Formula	Space group	Case	Theory	Remark	Result	lab value
Mg2YAsO6	R3, #146	R3 order with 23% unlike pairs	AM05	doubtful: it includes the strain energy of another functional's geometry	energy relative to the R3 ordering with 100% unlike pairs -4.959 meV/atom	-
Nb2MoNi	Fm-3m, #225	on the lattice of Nb2MoRu	PET-OMat-S (machine-learned potential)	-	VRH shear modulus G 44.57 GPa; Hill-averaged Young's modulus 122.3 GPa; single-crystal elastic constant C11 197.1 GPa; single-crystal elastic constant C12 141.3 GPa; single-crystal elastic constant C44 60.99 GPa; polycrystalline Poisson's ratio ν (Hill average) 0.372	-
NbV3Mo2Si2	Pmm2	+1.5% uniaxial strain along [010]	r2SCAN+SOC	-	D(E) averaged from about 0.2 eV below to about 0.2 eV above EF 0.607 states/eV per atom	-
V5Ge	P-62m, #189	-	r2SCAN+rVV10	-	D(E) averaged from about 0.2 eV below to about 0.2 eV above EF 1.047 states/eV per atom	-
IrGe	C2/m	-	rVV10	-	formation energy from the elements -0.12 eV/atom	IrGe (Pnma): formation enthalpy = -66.2 kJ/mol (by direct synthesis calorimetry)
CrPt2Cu	P4/mmm, #123	-	PBEsol	-	bulk modulus B 230 GPa	-
Zr6MnNi	I4/mmm, #139	-	MACE-MPA-0 (machine-learned potential)	-	wavenumber of the lowest-lying optical phonon at the Brillouin zone centre (negative if imaginary) 75.75 cm-1	-
Co4In3Sn3	P2/c	-	r2SCAN	-	atomic volume 17.3 Å³ per atom	-
Ba3MoO6	C2/m, #12	-	PBEsol	-	harmonic average of the effective mass of holes over crystal directions 1.798 mₑ	-
wurtzite cadmium monosulfide	-	-1% biaxial strain in the (10-10) plane	rSCAN	-	electron band mass 0.15 mₑ	unstrained CdS (hexagonal, P63mc): electron mass = 0.21 m_e
Li5RhO4	C2/m, #12	-	r2SCAN	-	mean distance between the rhodium site and the 4 closest atoms 1.961 angstrom	-
ZrTi2VC4	C2/m, #12	-3.6% biaxial strain in the (001) plane, other dimensions held	r2SCAN	-	total energy per atom referenced to zero strain 61.33 meV/atom; ⟨σ∥⟩ (tension positive) -27.84 GPa	-
Ba2CaMgCd2Sb2As2	Cm, #8	-	r2SCAN	-	formation energy from the elements -0.96 eV/atom	-
Ta2SnO6	C2/c	-1% uniaxial strain along [010]	HSE06	-	atomic volume 13.0 Å³ per atom	unstrained Ta2SnO6 (Cc): volume = 12.85 Å³/atom (diffraction)
Mg5Ag6Al	Immm, #71	-	HSE06	-	atomic volume 18.0 Å³ per atom	-
LuVN2	P63/mmc, #194	-	HSE06	-	theoretical band gap 0.44 eV	-
HfNb2Cu	P4/mmm	-	MS-PBEl	doubtful	average vF 2.770 10⁵ m/s	-
2H-YCuO2	P63/mmc, #194	+2.4% biaxial strain in the (10-10) plane, other dimensions held	PBEsol	doubtful	harmonic average of the effective mass of holes over crystal directions 4.500 mₑ	-
HT-TiPtGe	-	+4.5% shear strain between [001] and [100]	r2SCAN	doubtful: the average over energy may be far from the value at the Fermi level itself, and can even change the other way	D(E) averaged from about 0.4 eV below to about 0.4 eV above EF 0.407 states/eV per atom	-
YZr2Au3	P4/mmm, #123	-	OFR2	-	D(E) averaged from about 0.2 eV below to about 0.2 eV above EF 1.012 states/eV per atom	-
Hf3Ru4Ge4	Immm, #71	-	PBEsol	-	atomic volume 16.0 Å³ per atom	-
HfScCu2Si2	P21/m, #11	-	LDA	-	D(E) averaged from about 0.4 eV below to about 0.4 eV above EF 0.453 states/eV per atom	-
LaFeSe3	Pnma, #62	-	PBEsol	-	theoretical band gap 0.00 eV	-
PtIn2GeO6	R3, #146	+2.4% uniaxial strain along [0001]	r2SCAN	-	avg. transverse strain εT -0.729 %	-